{"compound": "SnMgPr", "space_group": "#62", "method": "r2SCAN", "remark": "4f moments left out", "largest atomic magnetic moment [Bohr magnetons]": 0.26, "magnetization [T]": 0.10, "absolute value of the spin polarization at E_F [%]": 28, "ferromagnetic stabilization energy relative to the lowest competing magnetic order [meV per magnetic atom]": 13, "measured": "ordered moment 3.03 μB (polycrystal, for Pr, 2 K, neutron powder diffraction)"}
{"compound": "CdRh2Ge", "space_group": "#225", "method": "r2SCAN", "total magnetic moment per atom [Bohr magnetons per atom]": 0.0}
{"compound": "Hf4N3", "space_group": "#12", "method": "r2SCAN", "modulus of rigidity [GPa]": 124, "Young's modulus (Y) [GPa]": 317}
{"compound": "CeSb2", "space_group": "#64", "method": "r2SCAN+rVV10", "remark": "the magnetic order is undecided", "total magnetic moment per atom [Bohr magnetons per atom]": 0.3}
{"compound": "Zr5K4O12", "space_group": "#164", "method": "r2SCAN", "bulk modulus B [GPa]": 139}
{"compound": "hexagonal InGdO3", "system": "face: (1 1 10)", "method": "a learned potential, on slabs that it relaxed and DFT didn't", "area-weighted surface energy of the Wulff shape (MLIP-relaxed slabs, no DFT relaxation) [J m⁻²]": 1.33, "surface area share of the dominant form in the equilibrium morphology (slabs relaxed by ML potential, not DFT) [%]": 66, "equilibrium crystal shape (ECS) flatness (slabs relaxed by ML potential, not DFT)": 1, "elongation of the equilibrium crystal shape from slabs relaxed with a machine-learned potential rather than DFT": 1.6, "ECS sphericity from MLFF-relaxed slabs without DFT relaxation": 0.89, "area fraction of {1 1 10} facets in the Wulff shape (MLIP-relaxed slabs, no DFT relaxation) [%]": 1}
{"compound": "VTaSi4", "space_group": "#3", "method": "r2SCAN", "theoretical density [g/cc]": 7.04, "energy relative to competing phases [meV/atom]": 24, "atomization energy per atom [eV atom⁻¹]": 5.65, "DOS at the Fermi level [per eV per atom]": 0.41}
{"compound": "SnTi2O6", "space_group": "#136", "method": "the study of doping limits (r2SCAN, against HSE06's band edges)", "p-type pinning level E_pin − E_VBM [eV]": 1.26, "n-type doping limit below the conduction band minimum [eV]": -0.03}
{"compound": "InTm2Te", "space_group": "#63", "method": "r2SCAN+rVV10", "bulk modulus B [GPa]": 71}
{"compound": "In2Rh3Hf2", "space_group": "#224", "method": "r2SCAN", "total magnetic moment per atom [Bohr magnetons per atom]": 0.0}
{"compound": "ordered Ge0.125Si0.875O2", "space_group": "#71", "method": "r2SCAN", "hole self-trapping energy [eV]": 0.01, "ε_STH − ε_VBM [eV]": 0.87}
{"compound": "Pb2GeTe3", "space_group": "#156", "method": "r2SCAN+rVV10", "total magnetic moment per atom [Bohr magnetons per atom]": 0.0}
{"compound": "tetragonal SiS2", "space_group": "#122", "system": "Si-site Co", "method": "the study of a defect (r2SCAN, against HSE06's band edges)", "E_f(defect) at E_F = (E_V + E_C)/2 for the most favorable chemical potentials [eV]": 1.20}
{"compound": "AlCaF5", "space_group": "#14", "method": "r2SCAN", "theoretical density [g/cc]": 2.99, "energy relative to competing phases [meV/atom]": 7, "atomization energy per atom [eV atom⁻¹]": 5.45}
{"compound": "ordered Mg0.2Zn0.8O", "space_group": "#36", "method": "HSE06", "calculated direct gap E_g^dir [eV]": 2.95, "measured": "Mg0.2Zn0.8O (alloy, Fm-3m): smallest direct gap 4.73 eV (film, abstract says band gap)"}
{"compound": "Ni3Cu", "space_group": "I4/mmm", "system": "(112) surface, slab: large", "method": "r2SCAN", "E_ad of H using r²SCAN [eV]": -0.59, "energy of adsorption of CH3 (r²SCAN meta-GGA) [eV]": 0.34, "ΔE(H*) − ΔE(CH3*) computed with r2SCAN [eV]": -0.93}
{"compound": "Sr5Ge3", "space_group": "#140", "method": "r2SCAN+rVV10", "modulus of rigidity [GPa]": 24, "Young's modulus (Y) [GPa]": 57}
{"compound": "GaCu15Ba16O24", "space_group": "#8", "method": "r2SCAN", "calculated E_gap with SO coupling [eV]": 1.76}
{"compound": "BeCu2GeTe4", "space_group": "#121", "method": "r2SCAN+rVV10", "bulk modulus B [GPa]": 59}
{"compound": "Al3Gd", "space_group": "#221", "method": "r2SCAN, from the Fermi surface", "direction-averaged plasma frequency [eV]": 4.96}
{"compound": "Y4CuTe3", "space_group": "Cmmm", "system": "neutral Cu vacancy, Cu-rich", "method": "r2SCAN+rVV10", "ΔE_f [eV]": 0.7}
{"compound": "ZnCu2SiSe2S2", "space_group": "#1", "method": "r2SCAN", "E_b (hydrogenic donor) [meV]": 28.5, "donor Bohr radius [Å]": 26.0, "total (electronic + ionic) dielectric constant ε_0 for screening of a point charge": 9.7}
{"compound": "(010)-oriented In3Pd2Y3 surface", "space_group": "#63", "method": "r2SCAN", "surface energy per unit area [J m⁻²]": 0.9}
{"compound": "WYN3", "space_group": "#15", "method": "r2SCAN", "total magnetic moment per atom [Bohr magnetons per atom]": 0.0}